Simulation summary

Calculations on ordered Hg$_{0.5}$Zn$_{0.5}$S (space group R3m, #160) with r2SCAN yield an average volume per atom of 22.6 A^3/atom.

Calculations on UO$_{2}$Br (space group Cmcm, #63) (+0.8% uniaxial strain along [100]) with MACE-MPA-0+D3(BJ) (machine-learned potential) yield an average volume per atom of 20.7 A^3/atom. As measured, unstrained UO2Br (Cmcm) has a volume of 20.63 Å³/atom (diffraction).

Calculations on Ti$_{2}$MnFe (space group P4/mmm, #123) (P4/mmm order with 67% unlike pairs) with r2SCAN (remark: doubtful) yield an average volume per atom of 13.0 A^3/atom.

With PBEsol, we obtain for ordered Ba$_{0.25}$Ca$_{0.75}$O (space group Cmmm, #65) (at 1.5 GPa) an average volume per atom of 15.2 A^3/atom.

With MEAM (force field), we obtain for rock-salt aluminum nitride (+1.5% uniaxial strain along [001]) an average volume per atom of 8.6 A^3/atom. Experiment gives unstrained AlN (P63mc) a volume of 10.43 Å³/atom (diffraction).

With r2SCAN+SOC, we obtain for Ta$_{3}$MoC$_{4}$ (space group I4/mmm, #139) an average volume per atom of 10.9 A^3/atom.

Calculations on Ba$_{4}$AgAuO$_{6}$ (space group Cmcm, #63) (at 20 GPa) with r2SCAN yield an average volume per atom of 15.4 A^3/atom. In the lab, Ba4AgAuO6 (Cmcm) at ambient pressure shows a volume of 18.22 Å³/atom (diffraction).

Calculations on Ti6In2O (space group Fm-3m) with HSE06 yield an average volume per atom of 15.9 A^3/atom.